{"compound": "MoPt2-type WPt₂", "system": "(001) biaxial strain, ε = +1%", "method": "HSE12", "theoretical bandgap energy [eV]": 0.00}
{"compound": "GaSCl", "space_group": "R3m", "method": "r2SCAN+D3(BJ)", "theoretical bandgap energy [eV]": 3.17}
{"compound": "rock-salt NaBr", "space_group": "Fm-3m", "system": "-1% uniaxial strain along [110]", "method": "r2SCAN meta-GGA", "theoretical bandgap energy [eV]": 5.02, "observed": "unstrained NaBr (rock-salt, Fm-3m): band gap 7.5 eV (approximate)"}
{"compound": "V₂SiO₅", "space_group": "I4₁/amd", "system": "uniaxial strain ε = -3% along [001]", "method": "HSE06 hybrid DFT", "theoretical bandgap energy [eV]": 2.27}
{"compound": "VGe₂", "space_group": "I4/mmm", "method": "r2SCAN meta-GGA", "theoretical bandgap energy [eV]": 0.00}
{"compound": "SbTe", "space_group": "I4/mmm", "method": "HSE06 hybrid DFT", "theoretical bandgap energy [eV]": 0.00}
{"compound": "HfSn₃O₈", "space_group": "P4̄m2", "system": "uniaxial strain ε = -0.5% along [001]", "method": "DD-r2SCANH", "theoretical bandgap energy [eV]": 5.27}
{"compound": "rhombohedral KNbO₃", "space_group": "R3m", "system": "biaxially strained by +2% in the (112̄0) plane, cell otherwise fixed", "method": "HSE06 hybrid DFT", "theoretical bandgap energy [eV]": 3.91}
{"compound": "Sn₃S₂Se₄", "space_group": "Cm", "system": "(001) biaxial strain, ε = +1.5%", "method": "r2SCAN meta-GGA", "theoretical bandgap energy [eV]": 1.04}
{"compound": "orthorhombic BaSi₂", "space_group": "Pnma", "system": "ε = -3% along [010], all other strain components zero", "method": "CAM-B3LYP", "theoretical bandgap energy [eV]": 4.13, "observed": "unstrained BaSi2 (orthorhombic BaSi2 type, Pnma): band gap 1.3 eV (300 K, indirect)"}
{"compound": "Rb₂AsOF₅", "space_group": "I4mm", "system": "(110) biaxial strain, ε = +0.5%", "method": "GGA-PBEsol", "theoretical bandgap energy [eV]": 3.45}
{"compound": "SnMgSe₂", "space_group": "P6₃mc", "method": "rVV10", "theoretical bandgap energy [eV]": 0.92}
{"compound": "ZnScSe₂", "space_group": "R3̄m", "method": "HSE06 hybrid DFT", "theoretical bandgap energy [eV]": 0.00}
{"compound": "Bi₄S₃O₄", "space_group": "Amm2", "method": "HSE12+SOC", "theoretical bandgap energy [eV]": 1.78}
{"compound": "defect chalcopyrite CdAl₂S₄", "space_group": "I4̄", "method": "LAK", "theoretical bandgap energy [eV]": 3.55, "observed": "band gap 3.94 eV (single crystal, 85 K, transmittance and reflectance)"}
{"compound": "Ca₄TaNbP₆", "space_group": "C2", "method": "GGA-PBEsol", "theoretical bandgap energy [eV]": 0.00}
{"compound": "BaSrGe", "space_group": "F-43m", "system": "on the lattice of BaSrSi", "method": "LC-ωPBE", "remark": "doubtful", "theoretical bandgap energy [eV]": 4.55}
{"compound": "Cd₃HgS₂Se₂", "space_group": "R3m", "method": "r2SCAN meta-GGA", "theoretical bandgap energy [eV]": 0.50}
{"compound": "SrO2", "space_group": "Cmcm", "system": "+1.5% uniaxial strain along [001]", "method": "r2SCAN meta-GGA", "theoretical bandgap energy [eV]": 3.01}
{"compound": "CdZnSe₂", "space_group": "P4̄m2", "system": "(001) biaxial strain, ε = +2%", "method": "r2SCAN0", "theoretical bandgap energy [eV]": 2.75, "observed": "unstrained CdZnSe2 (alloy, F-43m): band gap 2.1 eV (experimental value quoted from Adachi's 2009 compilation)"}
{"compound": "TiS₂", "space_group": "C2/m", "system": "same cell size and shape as ZrS₂", "method": "r2SCAN meta-GGA", "theoretical bandgap energy [eV]": 0.45, "observed": "unstrained TiS2 (C6 (CdI2 type), P-3m1): optical gap 0.7 eV (298 K, near-stoichiometric, slightly Ti-rich)"}
{"compound": "Nb₂IrAl₃", "space_group": "P6₃/mmc", "method": "r2SCAN+rVV10", "theoretical bandgap energy [eV]": 0.00}
{"compound": "GaAl₂PAs₂", "space_group": "I4̄m2", "system": "(001) biaxial strain, ε = +1.2%", "method": "DD-RSH-CAM", "theoretical bandgap energy [eV]": 2.02}
{"compound": "SnGe₂Si₅", "space_group": "Pmm2", "system": "(100) biaxial strain, ε = -2.4%", "method": "r2SCAN meta-GGA", "remark": "doubtful: the gap is so narrow that the bands may be crossed or inverted", "theoretical bandgap energy [eV]": 0.02}
{"compound": "Hf₂Mn₃Fe", "space_group": "R3̄m", "system": "uniaxial strain ε = +1% along [0001]", "method": "optB86b-vdW", "theoretical bandgap energy [eV]": 0.00}
{"compound": "Pd₄AuIn", "space_group": "C2/m", "system": "at a pressure of 12 GPa", "method": "TM", "theoretical bandgap energy [eV]": 0.00}
{"compound": "TiNb₃C₂N₂", "space_group": "P4/mmm", "method": "HSE06 hybrid DFT", "theoretical bandgap energy [eV]": 0.00}
{"compound": "Pb₂SrS₃", "space_group": "Immm", "method": "DD-PBE0", "theoretical bandgap energy [eV]": 2.00}
{"compound": "TaNbAu₂", "space_group": "P4/mmm", "system": "same cell size and shape as TaNbPd₂", "method": "HSE06 hybrid DFT", "theoretical bandgap energy [eV]": 0.00}
{"compound": "Li₂YScI₈", "space_group": "C2/m", "method": "TASK", "theoretical bandgap energy [eV]": 2.76}
{"compound": "TlPS₃", "space_group": "Immm", "method": "DFT-LDA", "theoretical bandgap energy [eV]": 1.69}
{"compound": "BaMg₃Te₄", "space_group": "P6₃/mmc", "method": "DD-RSH-CAM", "theoretical bandgap energy [eV]": 1.50}